First-principles data

formula	space group	case	theory	remark	result	expt.
rhombohedral CdMgO2	R3m	-	GGA-PBEsol	doubtful: two programs disagree under PBEsol	lattice contribution to the c-axis thermal conductivity at 300 K 13.83 W m-1 K-1	-
rhombohedral Cd3HgSe7Zn3	R3m	-	r²SCAN	doubtful	lattice contribution to the c-axis thermal conductivity at 300 K 0.898 W m-1 K-1	-
MgHfO3	R-3	-	r²SCAN	doubtful	lattice contribution to the c-axis thermal conductivity at 300 K 9.062 W m-1 K-1	-
rhombohedral Ga3N8Sc5	R-3m	-	r²SCAN	doubtful	lattice contribution to the c-axis thermal conductivity at 300 K 7.315 W m-1 K-1	-
Ga5P2Sb3	R3m	-	GGA-PBEsol	doubtful	lattice contribution to the c-axis thermal conductivity at 300 K 11.23 W m-1 K-1	-
tetragonal AsCaFZn	P4/nmm	-	r²SCAN	doubtful: two programs disagree under PBEsol	lattice contribution to the c-axis thermal conductivity at 300 K 2.478 W m-1 K-1	-
tetragonal LaO2TeY	I4mm	-	r²SCAN	doubtful	lattice contribution to the c-axis thermal conductivity at 300 K 3.051 W m-1 K-1	-
trigonal Cd2S3Te3Zn4	P3m1	-	r²SCAN	doubtful	lattice contribution to the c-axis thermal conductivity at 300 K 1.897 W m-1 K-1	-
trigonal ISbTe	P3m1	-	rVV10	doubtful	lattice contribution to the c-axis thermal conductivity at 300 K 0.924 W m-1 K-1	-
anatase-type tin(IV) oxide	-	-	r²SCAN	doubtful: two programs disagree under PBEsol	lattice contribution to the c-axis thermal conductivity at 300 K 17.93 W m-1 K-1; orientation-averaged phonon thermal conductivity at 300 K for isotopically pure material 24.58 W m-1 K-1	SnO2 (tetragonal, P42/mnm): thermal conductivity 51.4 W/(m K) (single crystal, along c, 298 K, laser flash)
hexagonal molybdenum(IV) telluride (MoTe2)	P63mc	-	r2SCAN+rVV10	doubtful: the k-mesh, or the interpolation on it, may be too coarse	lattice contribution to the c-axis thermal conductivity at 300 K 0.981 W m-1 K-1	MoTe2 (P63/mmc): thermal conductivity 2.5 W/(m K) (single crystal, along c, 300 K, TDTR)
2H-stannic sulfide	P-3m1	shear strain of +0.75% between the [1-100] and [0001] directions	rev-vdW-DF2	doubtful: the differences between the cells may be largely numerical noise or rounding	lattice contribution to the c-axis thermal conductivity at 300 K 2.152 W m-1 K-1	SnS2 (P-3m1): thermal conductivity 3.45 W/(m K) (nanostructure, 16 nm, in the basal plane, 295 K, microfabricated thermoelectric measurement platform)
trigonal MgS6Se2Zn7	P3m1	-	r²SCAN	doubtful	lattice contribution to the c-axis thermal conductivity at 300 K 8.658 W m-1 K-1	-
tetragonal AlIn5N6	P-4m2	-	r²SCAN	doubtful	lattice contribution to the c-axis thermal conductivity at 300 K 45.19 W m-1 K-1	-
rhombohedral As3Ga5PSb	R3m	-	GGA-PBEsol	doubtful: two programs disagree under PBEsol	lattice contribution to the c-axis thermal conductivity at 300 K 12.83 W m-1 K-1	-
rhombohedral Al2As3In3Sb2	R3m	-	GGA-PBEsol	doubtful	lattice contribution to the c-axis thermal conductivity at 300 K 4.782 W m-1 K-1	-